PBE run on CuPt-ordered AsGa2P, neutral phosphorus vacancy defect (VP), 28-atom host supercell, chemical potentials taken from the elemental phases (remark: doubtful: it includes the strain energy of another functional's geometry) finished: defect formation enthalpy ΔHf = 3.15 eV
rev-vdW-DF2 run on germanium carbide (P-6m2) (remark: without LO-TO splitting) finished: highest optical phonon frequency at Γ = 842 1/cm
PBEsol run on Cu2Nb (Fd-3m), platinum substitutional on copper (PtCu), site fraction 1/16 finished: electronic density of states near the Fermi level (within about 0.4 eV) = 1.234 states/eV per atom
HSE06 run on α-SnSe (Pnma), sheet, 1 layer (remark: doubtful: the step to a band edge, which was taken from another method's bands, may not hold here) finished: calculated band gap = 1.39 eV [experiment: SnSe (alpha phase monolayer, staggered black-phosphorus type, Pnma): band gap 2.12 eV (monolayer, film, 4.2 K, scanning tunneling spectroscopy)]
MACE-MPA-0 (machine-learned potential) run on CuMgSb (I-4m2), neutral copper vacancy defect (VCu), -1.5% biaxial (001) strain, 24-atom supercell, elemental reference states finished: defect formation enthalpy ΔHf = 0.04 eV
WC run on alpha-tin, (110) slab, d_slab = 4.7 Å, hydrogen termination finished: ionization energy = 4.88 eV
vdW-DF-C09 run on AlO3Ti (R3c), neutral titanium vacancy defect (VTi), 40-atom host supercell, chemical potentials taken from the elemental phases (remark: doubtful: it includes the strain energy of another functional's geometry) finished: defect formation enthalpy ΔHf = 0.96 eV
PET-OMAD-S (machine-learned potential) run on tin dioxide (P3_121) finished: cell volume per atom = 16.5 Å³ per atom [experiment: SnO2 (P42/mnm): volume 11.92 Å³/atom (diffraction)]
PBEsol run on La2MgO6Ti (R-3), (11-20) slab, 11.1-Å-thick slab finished: mean nearest-neighbour (NN) spacing = 2.017 Å, slab thickness d between the centres of the outermost atoms = 10.21 Å, shortest nearest-neighbor distance = 1.819 Å
LDA run on As2Pd2Sr (I4/mmm) finished: electronic density of states near the Fermi level (within about 0.2 eV) = 0.384 states/eV per atom
PBEsol run on Cr2MoSi6 (C222), (001) slab, 19.3-Å-thick slab (remark: doubtful) finished: calculated band gap = 0.00 eV
LDA run on Cd2SeTe (P3m1), (11-20) surface, 8.9 Å film (remark: doubtful: it includes the strain energy of another functional's geometry) finished: surface energy = 0.36 J m⁻²
PBE run on aluminum nitride, (10-10) slab, 8.1-Å-thick slab finished: mean nearest-neighbour (NN) spacing = 1.831 Å, slab thickness d between the centres of the outermost atoms = 6.224 Å, shortest nearest-neighbor distance = 1.775 Å
PBEsol run on W2S3Se (Cm), sheet, 1 layer (remark: doubtful) finished: ionization energy = 5.65 eV
PBE0@PBE run on GaInSe2 (P-3m1), atomically thin sheet, 4-layer finished: calculated band gap = 1.89 eV
PBE run on C5Ta2Zr3 (C2/m), neutral zirconium vacancy defect (VZr) (site 2 of 2), 30-atom host supercell, chemical potentials taken from the elemental phases finished: defect formation enthalpy ΔHf = 6.27 eV